Calculated properties

rhombohedral InAlSb₂ in R3m
functional: r2SCAN meta-GGA
net magnetization: 0.0 Bohr magnetons per atom

orthorhombic Cs₂Rh₃Te₄ in Fmmm
functional: DFT (PBE)
largest local moment: 0.66 μB
spontaneous magnetization: 0.00 T
modulus of the electron spin polarization P(EF): 0.0 %
energy by which FM order is favored over the best competing order: -1 meV per magnetic atom

tetragonal RbMg₄Bi₃ in P4/mmm
functional: DFT (PBE)
formation energy from the elements: -0.4 eV per atom

orthoferrite TmFeO₃
functional: r2SCAN meta-GGA
mean atomic volume: 11 Å³ per atom
experiment: volume = 11.10 Å³/atom (diffraction)